ordered HfSn<sub>0.5</sub>Si<sub>0.5</sub>O<sub>4</sub> (space group I-4m2, #119) by MACE-MPA-0 (machine-learned potential) → atomic volume 12 Å3/atom
WMoS2Se2 (space group P3m1), at 0.5 GPa by GFN1-xTB (tight binding) → atomic volume 18 Å3/atom
Co<sub>2</sub>Pd (space group Cmcm, #63), no spin by PBE → atomic volume 12 Å3/atom
Cu<sub>2</sub>ZnSiTe<sub>4</sub> (space group I-42m, #121) by MACE-MPA-0 (machine-learned potential) → atomic volume 28 Å3/atom
4H-carborundum (space group P6<sub>3</sub>mc, #186), at 9 GPa by GFN1-xTB (tight binding) → atomic volume 11 Å3/atom [experiment: SiC (R3m) at ambient pressure: volume 10.33 Å³/atom (diffraction)]
Mg<sub>2</sub>TiGeO<sub>6</sub> (space group R3, #146) by LAK → atomic volume 10 Å3/atom
ZrCl4 (space group P2/c) by LDA → atomic volume 25 Å3/atom [experiment: volume 27.82 Å³/atom (diffraction)]
Si<sub>2</sub>GeO<sub>6</sub> (space group C2, #5) by PBE → atomic volume 14 Å3/atom